With MACE-MPA-0 (machine-learned potential), we obtain for Al3V3As8 (space group P-6) a C11 of 10.91 GPa, a C12 of 77.64 GPa, a C13 of 30.47 GPa, a C33 of 55.50 GPa and a C44 of 11.03 GPa.

With B3LYP, we obtain for SrTiO3 (space group Amm2) (+1.5% uniaxial strain along [001]) a computed energy band gap of 4.0 eV. Experiment gives unstrained SrTiO3 (Pm-3m) a band gap of 3.2 eV (bulk).

With DFT-PBEsol, we obtain for Si3N4 (space group Fd-3m) (on the lattice of Ge3N4) a static ε_r of 17. Experiment gives unstrained Si3N4 (amorphous) a static permittivity of 7 (low-frequency).

Calculations on A15 Ti3Au (-0.8% biaxial strain in the (001) plane) with EAM (force field) (remark: without LO-TO splitting) yield a highest-frequency Γ mode without LO–TO splitting of 385 cm^-1.

Calculations on YTaO4 (space group C2/m) with PBE0@PBE yield a computed energy band gap of 6.3 eV. Experimentally, YTaO4 (phase not stated) has an optical gap of 5.0 eV (luminescence excitation spectrum).

Calculations on cotunnite-type BaH2 (-2.4% uniaxial strain along [100]) with DFT-PBEsol yield an average volume per atom of 17 A^3/atom. Measurements on unstrained BaH2 (Pnma) find a volume of 18.54 Å³/atom (diffraction).

Calculations on cerussite (PbCO3) (space group Pnma) with DFT (LDA) yield a computed energy band gap of 3.2 eV. In the lab, PbCO3 (Pnma) shows a band gap of 4.4 eV.

Calculations on V3CdN (space group Pm-3m) with DFT-r2SCAN yield a density of states within about 0.2 eV of the Fermi energy of 0.700 states/eV per atom, a spin polarisation near the Fermi level of 22.85 % and a largest local magnetic moment (spin contribution) of 1.200 Bohr magnetons.